{"compound": "ScTiNi4Al2", "space_group": "P4/mmm", "method": "r2SCAN", "phonon-limited basal-plane resistivity at 300 K [uOhm cm]": 27.59, "c-axis ρe-ph at 300 K [uOhm cm]": 25.29, "electron-phonon coupling strength λ": 0.446, "mean free path of electrons at 300 K [nm]": 4.494}
{"compound": "monoclinic BeZn₂Ge₃As₆", "space_group": "C2, No. 5", "method": "r2SCAN", "remark": "without LO-TO splitting", "highest phonon wavenumber at q = 0 (without LO–TO splitting) [cm⁻¹]": 515}
{"compound": "orthorhombic Al₂PSb", "space_group": "Pmn2₁, No. 31", "system": "on the lattice of Ga2PSb", "method": "r2SCAN", "computed minimum direct energy gap [eV]": 0.791}
{"compound": "tetragonal CuAuZnPbSe₄", "space_group": "I4̄, No. 82", "method": "HSE06", "cell volume per atom [Å^3/atom]": 25}
{"compound": "tetragonal intermetallic Ta₂Ru₃IrAl₂", "space_group": "P4mm, No. 99", "method": "MACE-MPA-0 (machine-learned potential)", "elastic stiffness coefficient c44 [GPa]": 116.2, "νH": 0.331, "longitudinal wave speed cL in a polycrystal [km s⁻¹]": 5.562, "polycrystalline transverse sound velocity [km s⁻¹]": 2.796, "Debye temperature from elastic constants [K]": 379.6}
{"compound": "BiPS2I2", "space_group": "Pm", "system": "on the lattice of BiPSe2I2", "method": "rVV10", "remark": "without LO-TO splitting", "highest phonon wavenumber at q = 0 (without LO–TO splitting) [cm⁻¹]": 402}
{"compound": "Hf3ZrCN3", "space_group": "Pmmm", "method": "HSEsol", "cell volume per atom [Å^3/atom]": 12}
{"compound": "ScZrZnCd", "space_group": "I4/mmm", "method": "PBEsol", "lowest zone-center optical phonon frequency (negative if imaginary) [cm⁻¹]": 82.61}
{"compound": "rhombohedral cadmium hafnium nitride (CdHfN₂)", "space_group": "R3̄m, No. 166", "system": "-0.8% biaxial strain in the (0001) plane", "method": "LDA", "cell volume per atom [Å^3/atom]": 12}
{"compound": "tetragonal Mg₃BN₃", "space_group": "P4/mmm, No. 123", "system": "+3% biaxial strain in the (001) plane", "method": "HSE06", "lowest zone-center optical phonon frequency (negative if imaginary) [cm⁻¹]": 151.5}
{"compound": "tetragonal indium niobium oxide (InNbO₄)", "space_group": "I4₁/a, No. 88", "system": "on the lattice of BiNbO4", "method": "HSE06", "computed minimum direct energy gap [eV]": 3.726}
{"compound": "orthorhombic intermetallic Co₂SnPb₃", "space_group": "Fmm2, No. 42", "method": "LDA", "polycrystalline transverse sound velocity [km s⁻¹]": 1.883, "Debye temperature from elastic constants [K]": 235.7}
{"compound": "TaSb4", "space_group": "C2/c", "method": "PBEsol+SOC", "electronic DOS in a window of about ±0.2 eV centered on the Fermi energy [states/eV per atom]": 0.459}
{"compound": "tetragonal niobium titanium carbide (NbTiC₂)", "space_group": "P4/mmm, No. 123", "system": "on the lattice of ZrTiC2", "method": "r²SCAN+D3(BJ)-ATM", "electronic DOS in a window of about ±0.2 eV centered on the Fermi energy [states/eV per atom]": 0.334, "Fermi-surface average of vF [10⁵ m/s]": 6.251, "unscreened plasma energy averaged over polarisation directions [eV]": 5.719, "Drude plasma frequency for light polarized in the basal plane [eV]": 5.654, "ħω_p,c [eV]": 5.847, "direction-averaged ρλ [10⁻¹⁶ Ω m²]": 10.20}
{"compound": "tetragonal Ba₃Sc₂Cu₂O₅S₂", "space_group": "I4/mmm, No. 139", "system": "-2.25% uniaxial strain along [001], other dimensions held", "method": "r²SCAN50", "computed minimum direct energy gap [eV]": 5.886, "experiment": "unstrained Ba3Sc2Cu2O5S2 (I4/mmm): band gap = 3.27 eV (powder, diffuse reflectance)"}
{"compound": "TlHI2", "space_group": "I4/mcm", "method": "MACE-MPA-0 (machine-learned potential)", "cell volume per atom [Å^3/atom]": 35}